Crystal & Symmetry & System & Method & Remark & Result & observed \\
\hline
Ge2ZrSnO6 & R3m & -1% biaxial strain in the (10-10) plane & B3LYP & - & calculated band gap 4.04 eV & - \\
Ba3ZrTi2O9 & Pmm2 & - & DFT-PBE & - & mean electron mass 0.77 m_e & - \\
InAs & - & +0.75% [111] uniaxial strain & DFT-PBE & - & energy relative to the unstrained cell 0.395 meV/atom; uniaxial stress, positive in tension 0.585 GPa & - \\
WIrO6 & P4/mmm & -1.2% [001] uniaxial strain & PET-OMat-S (machine-learned potential) & - & volume 13.8 Å³/atom & - \\
Sn2ScTaO6 & Pmm2 & - & r2SCAN+rVV10 & - & energy of formation -2.57 eV/atom & - \\
Al6Sb5As & Pm & -3% uniaxial strain along [100] & DFT (LDA) & - & calculated band gap 0.51 eV & - \\
NiCu4Zn5 & P4/mmm & +0.8% biaxial strain in the (001) plane & DFT-PBE & doubtful & energy relative to the unstrained cell 0.357 meV/atom & - \\
MoW3Se8 & - & two-dimensional (2D) nanosheet & GFN1-xTB (tight binding) & - & mean electron mass 0.58 m_e & - \\
vacancy-ordered double perovskite Cs2SnCl6 & - & +2.4% [001] uniaxial strain & HSE06@PBE & - & calculated smallest direct gap 3.944 eV & unstrained Cs2SnCl6 (cubic vacancy-ordered perovskite, Fm-3m): optical gap = 4.4 eV (powder, optical absorption) \\
beta-quartz SiO2 & - & +1.2% isotropic strain within the (0001) plane & DFT-PBE & - & strain normal to the (0001) plane -1.443 % & - \\
FeAuGa2 & P4/mmm & - & SevenNet-l3i5 (machine-learned potential) & - & energy of formation -0.08 eV/atom & - \\
GaInO3 & C2/m & - & DFT (LDA) & - & energy of formation -1.88 eV/atom & - \\
HgZnSeTe & R3m & -1% isotropic strain within the (10-10) plane & DFT-HSE06 & - & calculated band gap 0.58 eV & - \\
Si2CGe & Pmn2_1 & ε_biax = +1.5% in the (001) plane, all other strains zero & GFN1-xTB (tight binding) & doubtful: it relaxed to a cell whose proportions differ from the given one's by over 8% & density of states within about 0.2 eV of the Fermi level 0.055 states/eV per atom; energy relative to the unstrained cell 6.585 meV/atom; mean in-plane stress, positive in tension 4.236 GPa & - \\
Pb2HfTiO6 & P4/mmm & - & PBE+U & - & volume 13.5 Å³/atom & - \\
InGa3Se2S2 & P3m1 & - & LDA+SOC & - & mean electron mass 0.11 m_e & - \\
EuCa2InN3 & Cmcm & - & PBE+U & - & calculated gap between filled and empty bands at the mesh's k-points, which can be wider than the band gap (0 if under 0.1 eV) 0.00 eV & - \\
MgNb3 & Pm-3n & +2% isotropic strain within the (001) plane & DFT-PBEsol & - & density of states within about 0.2 eV of the Fermi level 1.277 states/eV per atom; energy relative to the unstrained cell 1.345 meV/atom; mean in-plane stress, positive in tension 2.327 GPa & - \\
Li2TaNbO6 & P4/m & - & DFT (LDA) & doubtful: it includes the strain energy of another functional's geometry & energy of formation -2.88 eV/atom & - \\
Pb2SnHgTe4 & P4/mmm & - & DFT-PBEsol & - & density of states within about 0.4 eV of the Fermi level 0.271 states/eV per atom; energy relative to the P4mm order 0.613 meV/atom & - \\
Cd3InPAs2 & P-6m2 & - & DFT-PBE & - & density of states within about 0.2 eV of the Fermi level 0.565 states/eV per atom & - \\
TiSiO4 & Cmmm & - & PBE0 & - & calculated smallest direct gap 3.355 eV & - \\
AlB5N6 & P-6m2 & - & PET-OMat-S (machine-learned potential) & doubtful: it includes the strain energy of another functional's geometry & energy of formation -0.77 eV/atom & - \\
TiTaW2Mo4 & R-3m & - & PBE+SOC & - & density of states within about 0.2 eV of the Fermi level 0.594 states/eV per atom & - \\
Bi2Al2As3Cl3 & - & two-dimensional (2D) nanosheet & rVV10 & doubtful & ionization energy 5.41 eV & - \\
Al3As2Sb & Imm2 & -2% isotropic strain within the (001) plane & SevenNet-l3i5 (machine-learned potential) & - & volume 25.6 Å³/atom & - \\
HfZrO4 & Cmmm & +1% uniaxial strain along [100] & WC & - & energy relative to the unstrained cell 1.496 meV/atom; uniaxial stress, positive in tension 3.811 GPa & - \\
Pb3SnSe4 & P4/mmm & - & DFT (LDA) & - & energy of formation -0.48 eV/atom & - \\
In2Ga5As7 & R3m & +1% isotropic strain within the (0001) plane & DFT (LDA) & - & calculated band gap 0.00 eV & - \\
L12 YAl3 & Pm-3m & - & DFT-PBEsol & doubtful & mean Fermi velocity 7.874 10⁵ m/s & - \\
MgZnO2 & P3m1 & - & PET-OMAD-S (machine-learned potential) & - & volume 11.9 Å³/atom & - \\
ScPb2NbO6 & Pmm2 & -0.8% uniaxial strain along [010] & DFT (LDA) & - & volume 13.2 Å³/atom & - \\